First-principles data

Calculations on Sr2PbZrO6 (space group Fm-3m) with WC yield an electron effective mass of 0.36 m_e.
Calculations on a sheet of WMo3S8 (+4.5% uniaxial strain along a shortest lattice vector) with HSE06@PBE yield a theoretical smallest direct gap of 1.998 eV.
Calculations on ordered MoS0.5Se1.5 (space group P-6m2) (-1.5% (0001) biaxial strain) with MS2 yield a hole mass (harmonic mean over directions) of 1.342 m_e.
With r2SCAN meta-GGA, we obtain for PbSi7 (space group I-42m) (keeping the GeSi7 lattice) a theoretical band gap of 0.0 eV.
Calculations on SnSiC2 (space group P3m1) (+3% uniaxial strain along [1-100]) with PET-MAD-S 1.6 (machine-learned potential) yield a volume of 13 Å³/atom.
With MACE-MPA-0 (machine-learned potential), we obtain for CoNiSn2 (space group Pnnm) a volume of 17 Å³/atom.
With DFT (PBE), we obtain for ZrHf4N5 (space group I4/mmm) a density of states within about 0.2 eV of the Fermi level of 0.317 states/eV per atom.
With WC, we obtain for TiTaRu4 (space group F-43m) (remark: doubtful: it includes the strain energy of another functional's geometry) a formation energy of -0.1 eV/atom.
With DFT (PBE), we obtain for beta-Zn2V2O7 (space group C2/m) (at 3 GPa) (remark: doubtful) a hole mass (harmonic mean over directions) of 2.252 m_e.
With DFT (PBE), we obtain for RuCo2PdSi8 (space group P4/mmm) (at 8 GPa) a density of states within about 0.4 eV of the Fermi level of 0.311 states/eV per atom.
With DFT (PBE), we obtain for In2PN (space group P-4m2) a formation energy of 0.1 eV/atom.
Calculations on AlBAs2 (space group R3m) (keeping the AlBP2 lattice) with SevenNet-l3i5 (machine-learned potential) yield an elastic constant C44 of 23.66 GPa, a Poisson's ratio (Hill average) of 0.385, a longitudinal speed of sound in a polycrystal of 5.632 km/s, a transverse speed of sound in a polycrystal of 2.434 km/s and an elastic Debye temperature of 328.0 K.
Calculations on Al4InN5 (space group R-3m) with PET-OMat-S (machine-learned potential) yield an elastic constant C44 of 144.8 GPa.
In the lab, CoSi (B20 cubic, P213) shows a highest zone-centre phonon of 423.4 cm⁻¹ (single crystal, 40 K, inelastic neutron scattering). With PET-OMat-S (machine-learned potential), we obtain for CsCl-type CoSi (space group Pm-3m) (remark: without LO-TO splitting) a highest zone-center phonon of 265 cm-1.
Calculations on NaInBr4 (space group P3m1) (-1.5% uniaxial strain along [11-20]) with PBE+D3(BJ) yield a lattice constant a of 4.156 Å, a lattice constant c of 11.13 Å, a density of 4.610 g/cm³, a mean distance to the nearest neighbour of 2.867 Å, a shortest distance from Br to its first shell of neighbours of 2.825 Å and a longest distance from Br to its first shell of neighbours of 3.336 Å.
With DFT (PBEsol), we obtain for Ru2Si (space group Pnma) (keeping the Co2Si lattice) a theoretical band gap of 0.0 eV.